{"formula": "Ti2Co3Al", "sg": "#65", "xc": "PBEsol", "average volume per atom [A^3/atom]": 12.3}
{"formula": "LiAlS2", "sg": "#194", "xc": "mBEEF", "average volume per atom [A^3/atom]": 19.2}
{"formula": "B2 CoSi", "case": "-0.5% uniaxial strain along [001]", "xc": "HSE06", "remark": "without LO-TO splitting", "highest-frequency Γ mode without LO–TO splitting [cm^-1]": 278, "measured": "unstrained CoSi (B20 cubic, P213): highest zone-centre phonon = 423.4 cm⁻¹ (single crystal, 40 K, inelastic neutron scattering)"}
{"formula": "Ba2IrZnN", "sg": "#123", "xc": "rev-vdW-DF2", "lowest zone-center optical phonon frequency (negative if imaginary) [cm^-1]": 20.42}